Simulation summary

Crystal; Space group; Functional; Remark; Result; experiment
hexagonal Au1 Cr1 S2; P6_3/mmc, No. 194; r²SCAN; -; "largest atomic moment 2.74 μB; magnetisation 0.00 T; lead of parallel spins over the best other order -7.7 meV per magnetic atom"; -
orthorhombic F4 Mn1 Sr1; Cmc2_1, No. 36; PBE; -; "largest atomic moment 4.09 μB; magnetisation 0.00 T; lead of parallel spins over the best other order -43 meV per magnetic atom"; -
rhombohedral Cr1 F6 Mg1; R-3, No. 148; r²SCAN+U; -; "largest atomic moment 1.64 μB; magnetisation 0.24 T; lead of parallel spins over the best other order 1 meV per magnetic atom"; -
Na5Co3Mn2O10; C2/m; r²SCAN; -; "largest atomic moment 2.54 μB; magnetisation 0.00 T; lead of parallel spins over the best other order -27.9 meV per magnetic atom"; -
orthorhombic Bi1 Gd1 Na2 Te4; Cccm, No. 66; r²SCAN+rVV10; -; "largest atomic moment 7.03 μB; magnetisation 0.00 T; lead of parallel spins over the best other order -4.1 meV per magnetic atom"; -
NH4NiCl3; P63; r²SCAN; -; "largest atomic moment 1.60 μB; magnetisation 0.00 T; lead of parallel spins over the best other order -2 meV per magnetic atom"; -
orthorhombic Cs1 O3 Ru1; Pbcm, No. 57; r²SCAN; -; "largest atomic moment 1.28 μB; magnetisation 0.34 T"; -
tetragonal Ba1 La1 O4 Ti1; P4/nmm, No. 129; r²SCAN; -; "largest atomic moment 0.41 μB; magnetisation 0.00 T; size of the spin polarisation at Fermi level 0.0 %; lead of parallel spins over the best other order -10 meV per magnetic atom"; -
LiMnSb; P4/nmm; r²SCAN+rVV10; -; "largest atomic moment 4.00 μB; magnetisation 0.00 T; lead of parallel spins over the best other order -318 meV per magnetic atom"; -
UTaO5; Pma2; r²SCAN; -; "largest atomic moment 0.86 μB; magnetisation 0.00 T; lead of parallel spins over the best other order -10 meV per magnetic atom"; -
tetragonal As2 Ni1 O4; P4_2/mbc, No. 135; r²SCAN; -; "largest atomic moment 1.64 μB; magnetisation 0.00 T; lead of parallel spins over the best other order -12 meV per magnetic atom"; -
tetragonal Co2 K1 Sn2; I4/mmm, No. 139; r²SCAN; -; "largest atomic moment 1.92 μB; magnetisation 0.41 T; size of the spin polarisation at Fermi level 20 %; lead of parallel spins over the best other order 1 meV per magnetic atom"; -
NaGd5S8; I-4; PBE; -; "largest atomic moment 6.89 μB; magnetisation 0.27 T; lead of parallel spins over the best other order -5.9 meV per magnetic atom"; -
orthorhombic O4 V1 W1; Cmmm, No. 65; r²SCAN+U; -; "largest atomic moment 1.55 μB; magnetisation 0.53 T; lead of parallel spins over the best other order 14 meV per magnetic atom"; -
tetragonal F6 Mo1 Tl2; I4/mmm, No. 139; r²SCAN+U; the magnetic order is undecided; "largest atomic moment 1.09 μB; magnetisation 0.14 T; lead of parallel spins over the best other order -0.3 meV per magnetic atom"; -
orthorhombic Cs1 F6 Fe2; Imma, No. 74; HSE06; -; "largest atomic moment 4.10 μB; magnetisation 0.00 T; lead of parallel spins over the best other order -38 meV per magnetic atom"; -
rhombohedral Fe1 O3 Sr1; R3m, No. 160; r²SCAN; -; "largest atomic moment 3.49 μB; magnetisation 0.00 T; lead of parallel spins over the best other order -25 meV per magnetic atom"; "Fe1 O3 Sr1 (Pm-3m): saturation moment per atom = 0.7 μB (in a saturating field, 4 K, pulsed-field magnetization along [111]); Fe1 O3 Sr1 (cubic perovskite, Pm-3m): ordered moment = 2.7 μB (for Fe, spiral order, near-stoichiometric oxygen)"
Fe3Se4; C2/m; r²SCAN; the magnetic order is undecided; "largest atomic moment 3.29 μB; magnetisation 0.00 T; size of the spin polarisation at Fermi level 0.0 %; lead of parallel spins over the best other order -157 meV per magnetic atom"; ordered moment = 2.27 μB (monoclinic Cr3S4 type, powder, for Fe, 4.2 K, neutron diffraction), saturation magnetisation = 0.101 T (monoclinic, NiAs type with ordered vacancies, single crystal, 90 K, torque)
monoclinic Cl6 Fe1 Mn2; C2/m, No. 12; r²SCAN+U; the magnetic order is undecided; "largest atomic moment 4.50 μB; magnetisation 0.76 T; lead of parallel spins over the best other order 0.0 meV per magnetic atom"; -
hexagonal Ce2O3; -; r²SCAN; -; "largest atomic moment 0.90 μB; magnetisation 0.00 T; lead of parallel spins over the best other order -3 meV per magnetic atom"; -
monoclinic Fe7 O10; Cm, No. 8; r²SCAN+U; -; "largest atomic moment 3.92 μB; magnetisation 0.00 T; lead of parallel spins over the best other order -175 meV per magnetic atom"; -
WFeP2; P63/mmc; r²SCAN; -; "largest atomic moment 1.79 μB; magnetisation 0.00 T; size of the spin polarisation at Fermi level 0.0 %; lead of parallel spins over the best other order -13 meV per magnetic atom"; -
Ti5Hg3Ga; P63/mcm; PBE; -; "largest atomic moment 0.16 μB; magnetisation 0.08 T; size of the spin polarisation at Fermi level 11 %; lead of parallel spins over the best other order 0.9 meV per magnetic atom"; -
rhombohedral Mg3 Ni4 O8; R-3m, No. 166; r²SCAN+U; -; "largest atomic moment 1.70 μB; magnetisation 0.00 T; lead of parallel spins over the best other order -4 meV per magnetic atom"; -
FeNiSi2; P21; r²SCAN; -; "largest atomic moment 0.50 μB; magnetisation 0.00 T; size of the spin polarisation at Fermi level 0.0 %; lead of parallel spins over the best other order -2 meV per magnetic atom"; -
rhombohedral Co1 Mn3 Sb2; R3m, No. 160; r²SCAN; -; "largest atomic moment 4.07 μB; magnetisation 0.66 T; size of the spin polarisation at Fermi level 63 %; lead of parallel spins over the best other order -93.7 meV per magnetic atom"; -
orthorhombic As2 Cr1 K3; Ibam, No. 72; r²SCAN; -; "largest atomic moment 3.17 μB; magnetisation 0.18 T; size of the spin polarisation at Fermi level 100 %; lead of parallel spins over the best other order 5 meV per magnetic atom"; -
orthorhombic F5 K9 P4 V2; Fmm2, No. 42; r²SCAN; the magnetic order is undecided; "largest atomic moment 1.13 μB; magnetisation 0.05 T; size of the spin polarisation at Fermi level 100 %; lead of parallel spins over the best other order 0.0 meV per magnetic atom"; -
orthorhombic Cl1 Cr1 Se1; Pnma, No. 62; PBE; -; "largest atomic moment 2.86 μB; magnetisation 0.00 T; lead of parallel spins over the best other order -2 meV per magnetic atom"; -
triclinic Mn2 O6 Os1 V1; P1, No. 1; r²SCAN+U; -; "largest atomic moment 4.03 μB; magnetisation 0.95 T; lead of parallel spins over the best other order 15 meV per magnetic atom"; -
CoAlCr2O6; R3; r²SCAN+U; -; "largest atomic moment 2.46 μB; magnetisation 0.76 T; lead of parallel spins over the best other order 15 meV per magnetic atom"; -
tetragonal Sc5 Si3; I4/mcm, No. 140; PBE; -; "largest atomic moment 0.08 μB; magnetisation 0.05 T; size of the spin polarisation at Fermi level 33 %; lead of parallel spins over the best other order 1 meV per magnetic atom"; -